YVO3 (Pnma) (started as P21/c) was studied in DFT-PBEsol, where its ΔH_f equals -3.1 eV per atom.

monoclinic zirconia was studied in DFT-PBEsol, where its V/N equals 12 Å³/atom. As measured, it has a volume of 11.88 Å³/atom (diffraction).

Sn5ZnO6 (Pmm2) (-1% uniaxial strain along [010]) was studied in PBE+D3(BJ), where its strain-induced change in total energy equals 0.109 meV atom⁻¹, its applied uniaxial stress (σ > 0 for tension) equals -0.186 GPa and its hole effective mass (harmonic mean over directions) equals 1.001 m₀.

Within MACE-MPA-0 (machine-learned potential), Ca2TiSnO6 (Pmm2) is found to have a bulk elastic modulus of 102 GPa.

GaAlBAs3 (#156) was studied in DFT-PBE, where its ΔH_f equals -0.1 eV per atom.

HgZn3S2Se2 (#25) was studied in DFT (LDA), where its electron effective mass equals 0.07 m₀.

Within DFT-PBEsol, Sc2Au2O3Se3 (C2) (-0.5% uniaxial strain along [100]) is found to have a cell parameter a of 12.03 Å, a unit-cell edge length b of 3.963 Å, a lattice parameter c of 8.940 Å, a mass density of 7.254 g/cc, a mean distance to the closest neighbouring atom of 2.130 Å and a shortest bond length from Sc to its first coordination sphere of 1.943 Å.

Within MACE-MPA-0 (machine-learned potential), Cs3Ca2Cl7 (I4/mmm) is found to have a ΔH_f of -2.4 eV per atom.

chromium(II) bromide (#12) (P = 6 GPa) was studied in rVV10 (remark: not the ground state), where its frequency of the lowest Γ-point optical mode (negative values denote imaginary frequencies) equals 89.17 1/cm.

Within HSE06@PBE, Zn2SeTe (R3m) is found to have a computed smallest direct gap of 1.355 eV. In the lab, ZnSe0.5Te0.5 (alloy, F-43m) shows a band gap of 2.12 eV.

PtPdTe2Se2 (P3m1) (+1% uniaxial strain along [11-20]) was studied in DFT-PBEsol, where its density of states N(E) averaged over approximately E_F ± 0.4 eV equals 0.377 states/eV per atom, its strain-induced change in total energy equals 0.708 meV atom⁻¹ and its applied uniaxial stress (σ > 0 for tension) equals 1.058 GPa.

Within HSE06@PBE, InSbOF5 (C2/m) is found to have a computed band-gap energy of 1.3 eV.

Cu2InGaO4 (#164) was studied in DFT (LDA) (remark: without LO-TO splitting), where its maximum zone-center phonon frequency (no LO-TO splitting) equals 744 1/cm.

ScHfMo2Ga2 (#38) (under uniaxial strain of +3% in the [010] direction) was studied in DFT-PBE, where its computed band-gap energy equals 0.0 eV.

InSc2AlN4 (#115) was studied in GW (G0W0@PBE), where its computed band-gap energy equals 2.7 eV.

Within DFT-PBEsol, MgCdZnO3 (#156) is found to have a bulk elastic modulus of 119 GPa.

ordered HfS0.5Se1.5 (#164) was studied in SCAN, where its computed band-gap energy equals 0.6 eV. In experiments on HfS0.5Se1.5 (alloy, P-3m1), the band gap is 1.35 eV (300 K, optical absorption edge).

Within DFT-PBEsol, Sr3BPO3 (P63/mmc) is found to have a bulk elastic modulus of 60 GPa.

Within DFT (r2SCAN), wurtzite gallium phosphide (#186) (remark: without LO-TO splitting) is found to have a maximum zone-center phonon frequency (no LO-TO splitting) of 375 1/cm. When GaP (zincblende, F-43m) is measured, the highest zone-centre phonon is 365 cm⁻¹ (quoted experimental phonon frequency).

cubic cesium hexafluoroaluminate (under uniaxial strain of +0.5% in the [110] direction) was studied in DFT-PBEsol, where its frequency of the lowest Γ-point optical mode (negative values denote imaginary frequencies) equals -48.17 1/cm, its direction-averaged optical dielectric constant equals 2.332 and its n_∞ (orientational average) equals 1.527.

Within vdW-DF-cx, antiperovskite Ti3InN (under uniaxial strain of +0.75% in the [110] direction) (remark: without LO-TO splitting) is found to have a maximum zone-center phonon frequency (no LO-TO splitting) of 611 1/cm.

Within PET-OMat-S (machine-learned potential), Li2BiNbO6 (#148) is found to have a C44 of 77.75 GPa, a VRH Poisson's ratio of 0.257, an isotropic aggregate V_P of 6.052 km/s, a transverse acoustic velocity v_T in polycrystalline form of 3.463 km/s and a θ_D from the mean sound velocity of 504.1 K.

MoCo9 (#187) (+0.8% (0001) biaxial strain) was studied in EAM (force field), where its strain-induced change in total energy equals 1.402 meV atom⁻¹ and its average of the two in-plane principal stresses (tension taken as positive) equals 2.344 GPa.

Within DFT-PBEsol, Co3PtPd8Ni4 (#160) (P = 8 GPa) is found to have a cell parameter a of 2.631 Å, a lattice parameter c of 100.7 Å, a mass density of 12.04 g/cc, a mean distance to the closest neighbouring atom of 2.521 Å, a shortest bond length from Pd to its first coordination sphere of 2.539 Å and a maximum first-shell Pd–neighbour separation r_max of 2.764 Å.